Computed values

According to Quantum ESPRESSO (PBE), a 10-micron film of 2H SiC doped to a level of 3 x 10^15 per cm³ has a breakdown voltage (BV) of 1230 V and a minimum hole energy for impact ionisation of 3.59 eV. According to r²SCAN+rVV10, the (100) surface of BaAuP (Cmcm) has an IP of 3.72 eV. According to r²SCAN+rVV10, the (101) face of demicheleite-(Br) (BiSBr) has an IP of 6.54 eV. According to r2SCAN, KTl3UO5 (P21/m) has an atomic volume of 19.6 Å3/atom. According to r2SCAN, rhombohedral PbCsF3 has an atomic volume of 22.1 Å3/atom. When it is measured, the volume is 21.84 Å³/atom (diffraction). At the r²SCAN ΔSCF with a full core hole level, the F–Si–O–Si(NH)(O)–OCH3 dimer structure shows a N 1s chemical shift of -0.67 eV and a Si 2p chemical shift for the right-hand atom of 2.98 eV. According to r2SCAN, Eu2O2I (I4/mmm) has a formation energy per atom of -2.89 eV per atom. At the PBE level, the (10-12) face of AuBaSi (No. 194) shows a vacuum work function of 3.17 eV. According to PBE, the (110) face of full-Heusler Ga2IrLi has a γ_surf of 0.93 J/m2. According to r2SCAN, the (111) face of MoHfGe (No. 62) has a γ_surf of 2.31 J/m2. According to r²SCAN+rVV10, Ca2PI (R-3m) has a formation energy per atom of -1.65 eV per atom. At the PBE level, Ac3La (No. 221) shows a net spin moment of 0.00 μB/atom. At the r2SCAN level, NiPr2As2 (No. 194) shows a density ρ of 7.05 g/cm3, an energy above the lowest-energy combination of other phases of 46 meV/atom and a DOS at E_F of 0.28 per eV per atom. According to PBE, fluorite-type NiSi2 has a formation energy per atom of -0.35 eV per atom. When it is measured, the formation enthalpy is -94.2 kJ/mol (298 K). At the r²SCAN+rVV10 level, BaK2Te2 (No. 12) shows a formation energy per atom of -1.50 eV per atom. At the VASP (PBEsol with hybrid band edges) level, a 4H-SiC crystal grown in hydrogen (10^−1 bar, 1700 °C, anion share 1) with Al incorporated at 10^17 cm⁻³ and then heat-treated at 1200 °C (remark: hydrogen from H2 or its compound with the anion, whichever gives it the lower chemical potential; in holes, at the solubility limit) shows a doping limit in cm⁻³ (log10) of 17.19. According to our DFT code (PBEsol), Si: the Si(001) surface with 1 Sb, 1 Si and 3 H added, structure 2c6929 has an E − E_initial of -1.95 eV. At the r2SCAN level, AlLiS2 (No. 216) shows a formation energy per atom of -1.29 eV per atom. At the VASP (HSE06 single points, Freysoldt) level, O_3c vacancy with one Si neighbor in ZrO2 under Δμ(O) = −3 eV shows a trap depth E_t for the first electron of 1.20 eV, a lattice relaxation energy for the first electron of 0.942 eV, an optical trap energy of the first electron of 2.14 eV and a binding energy of 0.896 eV. At the DFT code (r²SCAN) level, the Zn/GaP(110) interface with its 2-plane Si interlayer terminated by As on the Zn side shows an n-type barrier height φ_Bn of 1.17 eV. According to r²SCAN+rVV10, AsTeI (No. 156) has an interlayer sliding barrier of 2.00 meV/Å² and an interlayer slip barrier (harder-to-shear interface if there are two) of 2.00 meV/Å². At the r²SCAN+rVV10 level, the (100) face of InSbO4 (No. 65) shows a semilocal IP of 7.82 eV and an electron affinity (semilocal DFT) of 6.37 eV. According to r2SCAN, magnetoplumbite-type Al12PbO19 has an E_ST(h⁺) of 0.54 eV and a self-trapped hole (STH) level above E_v of 1.63 eV. According to PBEsol, Ti on 1-plane BeTe on Si(110) has an interfacial work of separation of 1.46 J/m2.